{"compound": "trigonal Ga4TeSe2S", "space_group": "P3m1, No. 156", "system": "P3m1-type order, 25% pairs of dissimilar atoms", "method": "PBE+D3(BJ)", "formation energy [eV per atom]": -0.5}
{"compound": "MgCuO2", "space_group": "P4mm", "method": "rev-vdW-DF2", "formation energy [eV per atom]": -1.5}
{"compound": "rhombohedral InNaF4", "space_group": "R-3m, No. 166", "method": "HSE06@PBE", "calculated band gap [eV]": 6.6}
{"compound": "monoclinic GaInPAs", "space_group": "Cm, No. 8", "system": "(001) plane strained biaxially by -0.75%", "method": "PBE", "energy relative to the unstrained cell [meV/atom]": 1.039, "mean in-plane stress, positive in tension [GPa]": -0.837}
{"compound": "rhombohedral yttrium orthoferrite (YFeO3)", "space_group": "R-3, No. 148", "method": "PBE+U", "calculated band gap [eV]": 3.0, "experiment": "YFeO3 (Pnma): band gap 2.6 eV"}
{"compound": "trigonal GeSi5C6", "space_group": "P31m, No. 157", "system": "+1% biaxial (10-10) strain at constant perpendicular cell length", "method": "LDA", "hole mass (harmonic mean over directions) [m_e]": 0.686, "energy relative to the unstrained cell [meV/atom]": 3.745, "mean in-plane stress, positive in tension [GPa]": 5.707}
{"compound": "tetragonal TiSnPb2O6", "space_group": "P4/mmm, No. 123", "method": "PBE", "remark": "doubtful", "mean electron effective mass [electron masses]": 0.73}
{"compound": "tetragonal ZnCa2N2", "space_group": "I4/mmm, No. 139", "method": "HSE06@PBE", "calculated band gap [eV]": 1.8, "experiment": "band gap 1.6 eV (crystalline ZnCa2N2, powder)"}
{"compound": "trigonal Al10MoNi", "space_group": "P312, No. 149", "system": "(0001) plane strained biaxially by -0.5%", "method": "PBE", "lattice constant a [Å]": 4.852, "lattice constant c [Å]": 8.972, "density [g/cm³]": 3.854, "mean distance to the nearest neighbour [Å]": 2.751, "shortest distance from Ni to its first shell of neighbours [Å]": 2.736, "longest distance from Ni to its first shell of neighbours [Å]": 2.801}
{"compound": "Cu7Ni", "space_group": "Fm-3m", "system": "-1.6% biaxial strain in the (001) plane", "method": "EAM (force field)", "energy relative to the unstrained cell [meV/atom]": 2.843, "mean in-plane stress, positive in tension [GPa]": -2.551}
{"compound": "trigonal AlGa2As3", "space_group": "P3m1, No. 156", "method": "PBEsol+D3(BJ)", "volume [Å³ per atom]": 22}
{"compound": "tetragonal CuCoTi2", "space_group": "P4/mmm, No. 123", "method": "WC", "density of states within about 0.2 eV of the Fermi level [states/eV per atom]": 1.234, "mean Fermi velocity [10⁵ m/s]": 2.290, "spin polarisation near the Fermi level [%]": 5.80, "largest spin moment on one atom [μB]": 0.639}
{"compound": "monoclinic WCrNaS4", "space_group": "P2/m, No. 10", "method": "r2SCAN", "density of states within about 0.2 eV of the Fermi level [states/eV per atom]": 0.246, "spin polarisation near the Fermi level [%]": -63.11, "largest spin moment on one atom [μB]": 2.679}
{"compound": "triclinic H12CuSiN2O6", "space_group": "P-1, No. 2", "method": "vdW-DF-C09", "largest spin moment on one atom [μB]": 0.559}
{"compound": "Ga3Al5As8", "space_group": "P3m1", "system": "+1.2% biaxial strain in the (11-20) plane", "method": "r2SCAN", "mean electron effective mass [electron masses]": 0.13}
{"compound": "rock-salt ZrN", "space_group": "Fm-3m", "method": "RPBE", "volume [Å³ per atom]": 12, "experiment": "volume 11.99 Å³/atom (diffraction)"}
{"compound": "rhombohedral Co7Ti4Ge3Si3", "space_group": "R3m, No. 160", "system": "(0001) plane strained biaxially by -3%", "method": "PBEsol", "calculated band gap [eV]": 0.0}
{"compound": "Zr2In3Al3", "space_group": "P-4m2", "system": "+3% uniaxial strain along [001]", "method": "PET-OMAD-S (machine-learned potential)", "volume [Å³ per atom]": 19}
{"compound": "trigonal W3CsCl9", "space_group": "P-3, No. 147", "system": "(0001) plane strained biaxially by +1.6%", "method": "r2SCAN", "volume [Å³ per atom]": 27}
{"compound": "orthorhombic Ge2BiGa3Se8", "space_group": "C222, No. 21", "method": "PET-OMAD-S (machine-learned potential)", "formation energy [eV per atom]": -0.2}
{"compound": "monoclinic PbCu2O2", "space_group": "C2/c, No. 15", "system": "(010) plane strained biaxially by -1.5%", "method": "LDA", "mean electron effective mass [electron masses]": 0.38}
{"compound": "tetragonal ordered CdS0.5Se0.5", "space_group": "P4/mmm, No. 123", "system": "relaxed from a Pmm2 structure", "method": "TPSS", "volume [Å³ per atom]": 22}
{"compound": "orthorhombic SnMnLiO4", "space_group": "Pmc2_1, No. 26", "system": "ferromagnetic", "method": "PBEsol", "largest spin moment on one atom [μB]": 3.623}
{"compound": "tetragonal Ti2NaCAs", "space_group": "P4mm, No. 99", "system": "-1.2% axial strain in the [100] direction", "method": "MACE-MPA-0 (machine-learned potential)", "energy relative to the unstrained cell [meV/atom]": 0.531, "uniaxial stress, positive in tension [GPa]": -0.699}
{"compound": "orthorhombic In3Ni", "space_group": "Immm, No. 71", "method": "MACE-MPA-0 (machine-learned potential)", "volume [Å³ per atom]": 22}
{"compound": "Ta2Al3C4", "space_group": "P63/mmc", "system": "+1% biaxial strain in the (11-20) plane", "method": "r2SCAN", "density of states within about 0.4 eV of the Fermi level [states/eV per atom]": 0.133, "energy relative to the unstrained cell [meV/atom]": 3.010, "mean in-plane stress, positive in tension [GPa]": 4.292}
{"compound": "In4As3P", "space_group": "P-43m", "system": "+2.4% biaxial strain in the (001) plane, other dimensions held", "method": "PET-OMat-S (machine-learned potential)", "lowest optical phonon at the zone centre (negative if imaginary) [cm⁻¹]": 57.14}
{"compound": "InSbSeTe2", "system": "freestanding sheet", "method": "WC", "formation energy [eV per atom]": -0.2}
{"compound": "tetragonal SnFCl", "space_group": "P4/nmm, No. 129", "method": "r2SCAN", "lowest optical phonon at the zone centre (negative if imaginary) [cm⁻¹]": -88.16}
{"compound": "trigonal GaInNAs", "space_group": "P3m1, No. 156", "method": "PBE", "formation energy [eV per atom]": 0.1}
{"compound": "monoclinic Pb2ReTaSi2", "space_group": "C2/m, No. 12", "method": "SevenNet-l3i5 (machine-learned potential)", "formation energy [eV per atom]": 0.6}
{"compound": "ScAg2In", "space_group": "Fm-3m", "method": "PBEsol", "density [g/cm³]": 8.377, "mean distance to the nearest neighbour [Å]": 2.891, "lattice constant a [Å]": 6.677, "mean distance from the Sc site to its 8 nearest neighbours [Å]": 2.891, "experiment": "a = 6.72 Å"}